formula  space group  functional  result  expt.
Al2NiFe  No. 225  PBE  computed band gap 0.00 eV  -
Mn2NiO4  No. 91  HSE06  largest atomic moment 3.99 μB; magnetisation 0.95 T; lead of parallel spins over the best other order -36 meV per magnetic atom  Mn2NiO4 (phase not stated): saturation moment per atom 0.25 μB (4.2 K, cation distribution parameter y = 0.93)
PbB2O3F2  No. 4  r²SCAN+rVV10  bulk modulus 102 GPa  -
LaTlBr4  No. 166  r2SCAN  formation energy -1.82 eV per atom  -
Li2EuSiS4  I-42m  r2SCAN  volume 20.0 Å³ per atom  -
Ba2Fe6Cu3As7  Imm2  r2SCAN  volume 19.3 Å³ per atom  -
FeSrBO4  No. 173  r²SCAN+U  density 4.17 g/cm³; energy above competing phases 90 meV/atom  -
CrRbH3  No. 194  r2SCAN  volume 16.6 Å³ per atom  -
CuLa2KS6  No. 15  HSE06  computed least direct gap 2.42 eV  band gap 2.4 eV (powder, 295 K, diffuse reflectance)
SbSiTe3  No. 148  vdW-DF3-opt2  computed band gap 0.30 eV  band gap 0.6 eV (powder, optical absorption edge)
CuCa3Si5  No. 189  r2SCAN  bulk modulus 73 GPa  -
VNaCs2O4  No. 36  PBE  density 3.83 g/cm³; energy above competing phases 23 meV/atom; cohesive energy 4.71 eV/atom  -
elpasolite BiNaCs2Cl6  -  HSEsol  computed band gap 4.61 eV  optical gap 3.1 eV (powder, diffuse reflectance)
CrVO4  Cc  PBE  net magnetic moment 0.00 μB per atom  -
Mo3V2SiB2  No. 5  r2SCAN  formation energy -0.63 eV per atom  -
InKTe2  No. 119  r²SCAN+rVV10  formation energy -0.82 eV per atom  -
β-Ga2Se3  -  r²SCAN+rVV10  density 5.08 g/cm³; energy above competing phases -25 meV/atom; cohesive energy 3.53 eV/atom  Ga2Se3 (phase not stated): cohesive energy 3.37 eV per atom (heats of formation)
HgTaO3  R-3  r²SCAN+U  net magnetic moment 0.00 μB per atom  -
Cu3FeSnS5  Cm  HSE06  computed band gap 0.68 eV  -
Cs2KAgF6  Fm-3m  PBE  volume 20.8 Å³ per atom  volume 19.31 Å³/atom (diffraction)
FeCoBi2O6  No. 99  r²SCAN+U  computed band gap 1.95 eV  -
FeCoF6  No. 14  r²SCAN+U  volume 12.4 Å³ per atom  -
RbMnFeF6  Pmmm  r²SCAN+rVV10  largest atomic moment 4.07 μB; magnetisation 0.00 T; lead of parallel spins over the best other order -122 meV per magnetic atom  -
CaGeO3  No. 148  PBE  density 4.45 g/cm³; energy above competing phases 87 meV/atom; cohesive energy 5.23 eV/atom  CaGeO3 (perovskite, Pnma): density 5.17 g/cm³